Simulation summary

revTPSS gives RbKCaH4 (I4mm) a formation enthalpy of -0.4 eV atom⁻¹. DFT-LDA predicts that rhombohedral Al4Ga2SbAs5 (R3) has a formation enthalpy of -0.3 eV atom⁻¹. mBEEF gives RbK2Br3 (P-3m1) a formation enthalpy of -2.1 eV atom⁻¹. vdW-DF3-opt2 predicts that tetragonal Ru3PtGeSi3 (P4mm) (remark: doubtful: it includes the strain energy of another functional's geometry) has a formation enthalpy of -0.4 eV atom⁻¹. DFT (PBEsol) predicts that NaLaAuSb (F-43m) has a formation enthalpy of -0.7 eV atom⁻¹. DFT (PBEsol) gives cubic Zr4C3O (Pm-3m) a formation enthalpy of -1.4 eV atom⁻¹. r2SCAN meta-GGA predicts that triclinic Cd2Mg3ZnSe6 (P1) has a formation enthalpy of -1.1 eV atom⁻¹. rVV10 predicts that rhombohedral yttrium bromide (R-3) has a formation enthalpy of -2.2 eV atom⁻¹. When YBr3 (R-3) is measured, the formation enthalpy is -845.6 kJ/mol (298 K, solution calorimetry in 4 N HX). r2SCAN meta-GGA gives monoclinic Ag3AlGa2Se6 (C2) a formation enthalpy of -0.6 eV atom⁻¹. r2SCAN meta-GGA gives Mg3BeN2O (P4/mmm) a formation enthalpy of -1.6 eV atom⁻¹. BLYP predicts that orthorhombic Sr2ZnSbBi (Pmmn) (remark: doubtful: it includes the strain energy of another functional's geometry) has a formation enthalpy of -0.8 eV atom⁻¹. rMS-RPBEl predicts that K2InBr5 (C2) has a formation enthalpy of -1.3 eV atom⁻¹. PET-OMat-S (machine-learned potential) predicts that rhombohedral HYSe2 (R3m) has a formation enthalpy of -0.8 eV atom⁻¹. MACE-MPA-0 (machine-learned potential) predicts that monoclinic Y2Sc2Se3S (Pm) has a formation enthalpy of -1.8 eV atom⁻¹. r²SCAN+D3(BJ) gives Hf2ZrNbN4 (Pmmm) a formation enthalpy of -1.8 eV atom⁻¹. r²SCAN+rVV10 gives monoclinic MoGaO3 (P21/m) (remark: not the ground state) a formation enthalpy of -1.8 eV atom⁻¹.